Simulation summary

## GeSiCSn (space group R3m), neutral Si vacancy, under -2% of biaxial strain in the (0001) plane (on the ordered crystal's own axes), 28-atom cell
DFT-PBE results
maximum host-atom displacement Δr$_{max}$: 0.471 Å

## ZrSi2-type HfSi$_2$, (110) face, d$_{slab}$ = 10.7 Å
DFT-r2SCAN results
vacuum work function: 3.18 eV
expt.: HfSi2 (Cmcm): work function = 4.51 eV (298 K)

## Ba$_2$HfZrO$_6$ (space group P4/mmm)
PET-OMat-S (machine-learned potential) results
elastic modulus C$_{44}$: 88.76 GPa

## wurtzite GaN (space group P63mc), (10-10) surface, 8.3 Å film
DFT (LDA) results
E$_{vac}$ − E$_{CBM}$: 4.41 eV
expt.: electron affinity = 4.06 eV ((10-10) face, scanning tunnelling spectroscopy in vacuum)

## Mg2CdZnS4 (space group R-3m)
DFT-PBEsol results
V/N: 17.6 Å³/atom

## TiMo$_5$ (space group P4/mmm)
DFT-PBE results
lattice parameter a: 3.158 Å
length of lattice vector c: 9.512 Å
theoretical density: 9.239 g/cm^3
⟨d$_{NN}$⟩: 2.726 Å
Ti–neighbour distance averaged over the 8 closest atoms: 2.759 Å

## CdAl$_2$S$_4$ (space group I4$_1$/amd), point defect Zn$_\text{Cd}$, 1-in-4 replacement
DFT-PBEsol results
lattice parameter a: 7.201 Å
length of lattice vector c: 10.19 Å
average distance from the dopant site to its 4 nearest neighbors: 2.346 Å
relative change in mean atomic volume: -1.970 %

## Mn$_3$NiTi$_2$O$_8$ (space group R$\bar{3}$m)
rigid-ion Morse (force field) results
remark: not the ground state
V/N: 11.4 Å³/atom